Calculated properties

Compound & Space group & System & measured & Functional & Remark & Result \\
\hline
BaTl2 & P63/mmc & ε_biax = +1.5% in the (0001) plane & - & PBEsol+D3(BJ) & doubtful & DOS within ~0.2 eV of EF 0.183 states/eV per atom \\
tantalum dioxide fluoride & P42/mmc & - & - & mBJ & doubtful & harmonic average of the effective mass of holes over crystal directions 2.485 m_e \\
HfSSe & P3m1 & - & - & GW (G₀W₀@PBE) & - & calculated band gap 1.3 eV \\
HfNbN2 & P2/m & - & - & r²SCAN & - & volume 11 A^3/atom \\
Al4PAsSb2 & Cm & (100) plane strained biaxially by +2%, remaining dimensions unchanged & - & GGA-PBEsol & - & calculated Eg (direct) 0.272 eV \\
VSnS4 & P-3m1 & +2% [1-100] uniaxial strain & - & DFT-LDA & - & DOS within ~0.2 eV of EF 0.357 states/eV per atom; spin polarization P close to the Fermi level 81.26 %; largest single-site spin moment (m_max) 1.022 μ_B; energy relative to the unstrained structure 3.212 meV atom⁻¹; tension-positive uniaxial stress 2.437 GPa \\
tungsten triselenide & P4/mbm & ε_biax = +1.5% in the (001) plane & - & HSE06@PBE & - & calculated Eg (direct) 1.242 eV \\
ZrWNi & Imma & alternating spin-up and spin-down (001) planes & - & GGA-PBE & - & volume 16 A^3/atom \\
MoReS2Te2 & Pm & - & - & DFT-LDA & doubtful: the average over energy may be far from the value at the Fermi level itself, and can even change the other way & DOS within ~0.4 eV of EF 0.227 states/eV per atom \\
GdGaAl2O6 & R3 & - & - & GGA-PBE & - & magnetization M 0.7 Bohr magnetons per atom \\
Ga3PAs2 & P3m1 & - & - & HSE & - & calculated band gap 1.7 eV \\
KLaTi2O6 & Pmm2 & - & - & SevenNet-0 (machine-learned potential) & - & volume 12 A^3/atom \\
Co3Pd2 & I4/mmm & ferromagnetic order & - & DFT-LDA & doubtful: it includes the strain energy of another functional's geometry & ΔEf 0.1 eV atom⁻¹ \\
Cu3F2Br4 & I4/mmm & - & - & PET-MAD-S 1.6 (machine-learned potential) & - & bulk modulus B 38 GPa \\
ZnAl & Fd-3m & - & - & GGA-PBEsol & - & volume 16 A^3/atom \\
MoSiC2 & P3m1 & at 4 GPa & - & GGA-PBEsol & - & a-axis lattice constant 3.077 Å; c 10.94 Å; calculated density 5.481 g/cc; average distance from each atom to its closest neighbor 1.915 Å; d_min(C–first shell) 1.870 Å; maximum distance from C to its first-shell neighbors 2.088 Å \\
Mg5ZnO6 & P31m & +0.75% shear deformation between [11-20] and [0001] & - & GGA-PBEsol & - & harmonic average of the effective mass of holes over crystal directions 1.001 m_e \\
Ba2FeNbO6 & P4/mmm & - & - & GGA-PBE & - & DOS within ~0.2 eV of EF 0.248 states/eV per atom; spin polarization P close to the Fermi level -49.65 %; largest single-site spin moment (m_max) 3.537 μ_B \\
Pb3P2As4Cl4 & P3m1 & - & - & r²SCAN & doubtful & DOS within ~0.4 eV of EF 0.185 states/eV per atom \\
Mn3Ni & Pm-3m & - & - & PET-OMat-S (machine-learned potential) & without LO-TO splitting & highest optical phonon frequency at Γ 257 cm-1 \\
W3ZrSe8 & Pmm2 & - & - & PBE+D3(BJ) & - & a-axis lattice constant 3.349 Å; b-axis lattice constant 12.69 Å; c 5.845 Å; calculated density 8.517 g/cc; average distance from each atom to its closest neighbor 2.556 Å; d_min(Se–first shell) 2.543 Å \\
PdFe2 & Immm & - & - & r²SCAN & - & DOS within ~0.2 eV of EF 0.716 states/eV per atom; Fermi-surface average of vF 4.087 10⁵ m/s; spin polarization P close to the Fermi level -66.94 %; largest single-site spin moment (m_max) 2.994 μ_B \\
1T-hafnium(IV) selenide & - & - & smallest direct gap = 2.02 eV (1T, reflectivity) & r²SCAN & - & calculated Eg (direct) 1.693 eV \\
niobium iron antimonide & F-43m & - & - & MS2 & - & ΔEf -0.4 eV atom⁻¹ \\